DFT results

RuCeBa2O6 (space group Fm-3m) | HSE06 | calculated band gap 1.83 eV
Ta2Th2O9 (space group C2221) | HSE06 | calculated band gap 4.95 eV
scheelite-type thulium vanadate | HSE06 (remark: 4f levels left out) | calculated band gap 4.22 eV; vs experiment: TmVO4 (I41/amd): band gap 3.7 eV (optical measurement)
BeZnSiO4 (space group I-4) | DD-r2SCANH with spin-orbit coupling | calculated band gap 8.05 eV
BaZrAs2 (space group R-3m) | HSE06 | calculated band gap 0.00 eV
MgBi2O4 (space group P4/ncc), spin-unpolarized | HSE06 | calculated band gap 3.67 eV
CaUSb2 (space group R-3m) | r2SCAN (remark: without spin-orbit coupling) | calculated band gap 0.07 eV
pyroxene-type GaBiO3 | HSE06 | calculated band gap 3.08 eV
Sn2HfNa6S9 (space group C2/m) | HSE06 | calculated band gap 2.63 eV
MoNi4Mg14LiO20 (space group P21/m) | r2SCAN+U | calculated band gap 2.97 eV
Zn2PBr (space group I-42d) | HSE06 | calculated band gap 2.74 eV
NaTi2TaC2O2 (space group R-3m) | r2SCAN | calculated band gap 0.00 eV
Ca2Al2O5 (space group Ima2) | HSE06 | calculated band gap 5.30 eV
L12 Pt3Mg | PBEsol | calculated band gap 0.00 eV
PbMgGa2O4(OH)4 (space group Pm) | HSE06+D3 | calculated band gap 3.34 eV
W(N3)6 (space group P-3) | DD-r2SCANH with spin-orbit coupling | calculated band gap 3.97 eV